Computed values

[PET-OMat-S (machine-learned potential)] D022 TiAl3 (space group I4/mmm): mean atomic volume = 16 Å^3/atom
[HSE] GaAl2N3 (space group P3m1), Si substituting for Al (site 2 of 2), 1 in 8: theoretical maximum gap around the Fermi energy = 3.845 eV, theoretical energy gap between occupied and unoccupied states = 0.000 eV; vs measured: GaAl2N3 (alloy, P63mc): band gap = 4.87 eV (film, optical transmittance and reflectance)
[r2SCAN+rVV10] 3R-tungsten disulfide (space group R3m), freestanding sheet, 1 layer: theoretical VBM–CBM gap = 2.1 eV; vs measured: WS2 (R3m): optical gap = 1.95 eV (film, 1 layer, 295 K, micro-photoluminescence peak)
[LDA] Al3GaP2As2 (space group Fmm2): theoretical VBM–CBM gap = 1.2 eV
[GGA-PBEsol] wurtzite magnesium oxide (space group P63mc), (11-20) surface plane, 5.0 Å film: theoretical direct band gap = 2.793 eV; vs measured: bulk MgO (Fm-3m): band gap = 7.77 eV
[PET-OMat-S (machine-learned potential)] Pd2HgTe3 (space group P-3m1): enthalpy of formation = -0.3 eV per atom
[GGA-PBEsol] Y2Sc3N5 (space group I4/mmm): mean atomic volume = 13 Å^3/atom
[r²SCAN] CsSbP2O8 (space group P-3), N substituting for O (4-fold site), 12.5% N: total spin magnetic moment of the cell = 1 Bohr magnetons
[GGA-PBE] ordered Ga0.8Al0.2Sb (space group Cm), neutral Sb vacancy defect (site 3 of 5), 30-atom cell: average outward breathing displacement of the defect's nearest neighbours = -0.216 Å, maximum host-atom displacement = 0.666 Å
[MS2] Ca3CO (space group Pm-3m): theoretical VBM–CBM gap = 0.5 eV
[GGA-PBE] ordered Sc0.5Ga0.25Al0.25N (space group P3m1), (11-20) surface plane, 5.0 Å film: ionization potential (IP) = 4.1 eV
[rSCAN] YScN2 (space group C2/m), C substituting for N (next to 2 Sc and 4 Y), 25% C (remark: doubtful): total spin magnetic moment of the cell = 0.436 Bohr magnetons, maximum site-projected spin moment = 0.158 Bohr magnetons
[optB88-vdW] WC-type niobium nitride, (11-20) surface plane, 5.9 Å film: E_vac − E_F = 4.4 eV; vs measured: NbN (phase not stated): work function = 3.92 eV
[LDA] NbWB2 (space group Amm2), (010) surface plane, 8.0 Å film: electronic density of states near the Fermi level (within about 0.2 eV) = 0.632 states/eV per atom
[GGA-PBE] PdNiGe2 (space group Pmn21), (100) surface plane, 3.5 Å film (remark: doubtful: it includes the strain energy of another functional's geometry): specific surface energy = 1.1 J/m^2
[optB88-vdW] Sn2GeSeTe2 (space group P3m1), neutral interstitial O, 24-atom cell: theoretical maximum gap around the Fermi energy = 0.309 eV, theoretical energy gap between occupied and unoccupied states = 0.000 eV
[PW91] calcium hydride chloride (space group P63/mmc), (11-20) surface plane, 3.8 Å film: ionization potential (IP) = 5.5 eV
[PW91] hafnium oxide, slab cut parallel to the (100) plane, about 7 Å thick: ionization potential (IP) = 5.7 eV
[GGA-PBE] Sn4Ge3 (space group C2/m), (001) surface plane, 12.3 Å film: E_vac − E_F = 4.2 eV
[PBE+D3(BJ)] ordered Hf0.5Zr0.25Ti0.25S2 (space group C2/m), freestanding sheet, 2 layers: E_vac − E_CBM = 5.6 eV
[GGA-PBE] ordered Ga0.6Al0.4As (space group Imm2), (100) surface plane, 8.1 Å film: specific surface energy = 0.6 J/m^2
[LDA] pyrite-type osmium disulfide (space group Pa-3), (001) surface plane, 8.5 Å film (remark: doubtful: it includes the strain energy of another functional's geometry): specific surface energy = 1.9 J/m^2
[r²SCAN] stannite copper zinc germanium selenide, Pb substituting for Cu, 25% Pb: unit-cell edge length a = 5.771 Å, c = 11.61 Å, mean distance between the dopant and its 4 nearest neighbours = 2.874 Å, lattice volume change on a per-atom basis = 10.89 %
[HSE06@PBE] Ga3AsPSb (space group P1): theoretical VBM–CBM gap = 1.1 eV
[GGA-PBEsol] PbSiGe2 (space group P3m1), (11-20) surface plane, 6.3 Å film: average nearest-neighbor distance = 2.498 Å, separation of the film's two opposite outermost atomic planes = 4.914 Å, separation of the closest pair of atoms = 2.381 Å
[GGA-PBEsol] scandium tantalate (space group I41/a) (remark: doubtful: it includes the strain energy of another functional's geometry): enthalpy of formation = -3.2 eV per atom
[LDA] ordered In0.2Ga0.6Al0.2P0.8As0.2 (space group Cm): theoretical VBM–CBM gap = 1.3 eV
[GGA-PBEsol] C54 TiGe2 (space group Fddd), (100) surface, 3.8 Å film: specific surface energy = 1.7 J/m^2
[GGA-PBE] ordered Zr0.5Ti0.5C (space group R-3m), (11-20) surface plane, 8.0 Å film: theoretical VBM–CBM gap = 0.0 eV
[PBE+D3(BJ)] Mg2SnZn3S3Se3 (space group P31m), Sb substituting for Se, 1 in 9 (remark: doubtful: the moment doesn't fit the electron count, so bands are partly filled on this k-mesh): total spin magnetic moment of the cell = 0.750 Bohr magnetons, maximum site-projected spin moment = 0.207 Bohr magnetons
[PW91] Pd (space group Fm-3m): longitudinal sound velocity v_l (polycrystalline) = 4.313 km s⁻¹, polycrystalline transverse sound velocity = 1.761 km s⁻¹, Debye temperature from elastic constants = 239.4 K; vs measured: longitudinal speed of sound = 4540 m/s (fcc, 293 K), transverse speed of sound = 1.958 km/s (298 K, quasi-isotropic), Debye temperature = 270 K (resistivity, high-temperature value, from about a third of theta to theta)
[LDA] dinickel boride (space group I4/mcm), (100) surface plane, 7.5 Å film: theoretical VBM–CBM gap = 0.0 eV; vs measured: bulk Ni2B (I4/mcm): band gap = 0 eV (metallic, no gap)